Computed values

formula  space group  system  measured  method  remark  result
Ba1 O6 Pb1 Si2  P2_1  -  Ba1 O6 Pb1 Si2 (Cmcm): volume = 15.51 Å³/atom (296 K, diffraction)  r2SCAN meta-GGA  -  V/N 16 Å3/atom
La1 S8 Sc3 Ti1  R-3m  -  -  a learned potential, quasi-harmonic to first order, on a structure that the potential relaxed and DFT didn't  -  orientationally averaged coefficient of linear thermal expansion α at 300 K from a machine-learned interatomic potential 11.1 ppm/K; average coefficient of linear thermal expansion between 300 and 1000 K from a machine-learned interatomic potential 11.8 ppm/K; average Grüneisen parameter at 300 K from a machine-learning potential 1.115; α_V K_T (300 K, ML potential) 1.81 MPa/K; MLIP-predicted coefficient of thermal expansion α_a at 300 K 11.4 ppm/K; α_b (300 K, MLIP) 11.4 ppm/K
Pd5 Si1  C2/m  (011)-oriented surface  -  r2SCAN meta-GGA  -  surface energy σ 1.5 J m-2
Ag3Mg2SbO6  R-3c  -  -  HSE06 hybrid DFT  -  computed band-gap energy 2.4 eV
Sn5O6  P21/c  -  -  r2SCAN+rVV10, averaged at 300 K  -  average effective mass of holes 0.81 m_0
Ag1 In1 S4 Sn1  Imma  (103)-oriented surface  -  r2SCAN+rVV10  perhaps lowered by a distortion  surface energy σ 0.6 J m-2
Sc3 Se2 Te2  C2/m  gap: HSE06, wavelength: 193, period: 100, width: 30, height: 150  -  an index that was given by hand  with an index that was given by hand  ER of the wire-grid polarizer (WGP) at 193 nm 18.6 dB; wire-grid polarizer transmittance at 193 nm 28 %; optical constant n of the film at a wavelength of 193 nm 1.53; imaginary part of the film's refractive index at 193 nm 1.83
CdAsP  C2  -  -  G0W0 with spin-orbit coupling  -  computed band-gap energy 1.2 eV
Ti2Ni2Sn  P42/mnm  -  -  r2SCAN+rVV10  -  elastic shear modulus 82 GPa; modulus of elasticity 212 GPa
Fe1 Ir1  P-6m2  -  -  r2SCAN meta-GGA  -  E_form -0.1 eV per atom
orthorhombic SrZrO3  Pnma  -  -  HSE06 hybrid DFT  -  computed band-gap energy 5.3 eV
ordered Hf0.5Zr0.5O2  P-1  -  -  r2SCAN meta-GGA  -  V/N 12 Å3/atom
Au1 K2 P1  Cmcm  -  -  HSE06 with spin-orbit coupling  -  signed inversion gap at the HSE06 level (positive if normal, negative if inverted) 1.42 eV; HSE06+SOC band gap 1.40 eV; topologically nontrivial band gap calculated with HSE06 0.00 eV
clinoenstatite (MgSiO3)  P21/c  -  formation enthalpy = -1546.8 kJ/mol (clinoenstatite, 298.15 K)  r2SCAN meta-GGA  -  E_form -3.1 eV per atom
Al1 As1 O3  Pnma  -  -  PBE0, of the electrons alone, at long wavelengths  -  birefringence 0.137; refractive index n 2.104
Ti2Ni-type Mg2Pd  -  -  -  r2SCAN+rVV10  -  magnetic moment 0.0 μB/atom
lautite (CuAsS)  -  -  volume = 19.37 Å³/atom (diffraction)  r2SCAN+rVV10  -  V/N 19 Å3/atom
Nb15MoO40F  C2  -  -  Meep, on r2SCAN with the gap of HSE06  -  flat-lens zone efficiency at λ = 633 nm 42 %
CaMoO3  Pnma  -  volume = 11.84 Å³/atom (diffraction)  r2SCAN+U+rVV10  -  V/N 12 Å3/atom
Ge1 In2 Te1  I-42d  -  -  r2SCAN+rVV10  -  elastic shear modulus 21 GPa; modulus of elasticity 54 GPa
Hf1 O3 Zn1  R-3c  -  -  r2SCAN meta-GGA  -  mass density 8.21 g/cm3; energy relative to competing phases 79 meV/atom; cohesive energy (E_coh) 6.13 eV per atom
GdCuSi2  Cmcm  -  -  Meep, on r2SCAN  -  ER of the wire-grid polarizer (WGP) at 365 nm 30.3 dB
gamma-Ca2SiO4  Pnma  -  Ca2SiO4 (P21/c): bulk modulus = 103 GPa (powder)  r2SCAN meta-GGA  -  bulk modulus 99 GPa
B1 YN  -  -  -  r2SCAN meta-GGA  -  r2SCAN λ_ep at a hole doping of 0.1 h⁺/atom 0.25; logarithmic average frequency of the Eliashberg function α²F(ω) from r2SCAN with 0.1 doped holes per atom 35.0 meV; r2SCAN superconducting transition temperature from anisotropic theory with 0.1 holes per atom 0.0 K; r2SCAN superconducting transition temperature at a doping of 0.1 holes per atom 0.0 K